First-principles data

| compound | space group | system | functional | remark | highest optical phonon frequency at Γ [cm^-1] | lab value |
|---|---|---|---|---|---|---|
| rock-salt CsCl | Fm-3m | - | PBEsol | without LO-TO splitting | 98 | CsCl (Pm-3m): highest zone-centre phonon 101 cm⁻¹ (film, far-infrared transmission) |
| rocksalt SiC | No. 225 | +3% (001) biaxial strain, out-of-plane dimension fixed | GFN1-xTB (tight binding) | without LO-TO splitting | 336 | unstrained SiC (3-layer polytype, F-43m): highest zone-centre phonon 795 cm⁻¹ (Raman) |
| TiSi | Cmmm | +3% biaxial strain in the (001) plane | PBE | without LO-TO splitting | 345 | - |
| AgO<sub>4</sub>I | No. 121 | +0.5% (001) biaxial strain | MACE-MPA-0+D3(BJ) (machine-learned potential) | without LO-TO splitting | 747 | - |
| SnSSe | No. 164 | +1.5% (0001) biaxial strain, out-of-plane dimension fixed | PBE+D3(BJ) | without LO-TO splitting | 310 | - |
| BiScAl<sub>2</sub>O<sub>6</sub> | No. 121 | - | PBEsol | without LO-TO splitting | 761 | - |
| antifluorite Rb<sub>2</sub>S | - | pressure: 2 GPa | PBEsol | without LO-TO splitting | 175 | - |
| LiFe<sub>2</sub>ZnAs<sub>2</sub> | No. 99 | uniaxial strain ε = +2% along [001] | MACE-MPA-0 (machine-learned potential) | without LO-TO splitting | 364 | - |
| rocksalt NaH | - | +2.4% axial strain along [001] at fixed cross-section | PBEsol | without LO-TO splitting | 534 | unstrained NaH (Fm-3m): highest zone-centre phonon 500.3 cm⁻¹ (powder, zone-centre TO phonon) |
| HfWO<sub>5</sub> | No. 107 | - | SevenNet-l3i5 (machine-learned potential) | without LO-TO splitting | 975 | - |
| Fe<sub>4</sub>Co<sub>3</sub> | No. 166 | - | MACE-MPA-0 (machine-learned potential) | without LO-TO splitting | 211 | - |
| MoPt2-type WPt<sub>2</sub> | - | - | MACE-MPA-0 (machine-learned potential) | without LO-TO splitting | 156 | - |